Crystal & Space group & expt. & Method & Remark & Theoretical band-gap energy [eV] \\
\hline
hafnium dichloride & Pnma, No. 62 & - & PBE & - & 0.8 \\
Cs3Co2O5 & P2_12_12_1, No. 19 & - & r2SCAN+U & - & 1.4 \\
SmMnSi & P4/nmm, No. 129 & - & r2SCAN & 4f levels left out & 0.0 \\
zircon-type lutetium phosphate & - & optical gap 8.6 eV (host exciton creation energy) & GW (G0W0@r2SCAN) & - & 9.2 \\
Tl5Tm2Bi3Te10 & R-3m & - & HSE06 & 4f levels left out & 0.8 \\
Tl2HgSnSe4 & I-42m, No. 121 & band gap 1.26 eV & HSE06 & - & 1.1 \\
In3AlTe6 & Pm & - & r2SCAN & - & 0.9 \\
NiPdP4 & P21/c & - & HSE06 & - & 0.4 \\
Ti2ClF7 & Cm & - & r2SCAN+rVV10 & - & 3.3 \\
K5AlSe4 & P-42m & - & HSE06 & - & 2.5 \\
Al(SO4)F & C2/c, No. 15 & - & HSE06 & - & 8.4 \\
LiZrIrSn & F-43m, No. 216 & - & r2SCAN & - & 1.8 \\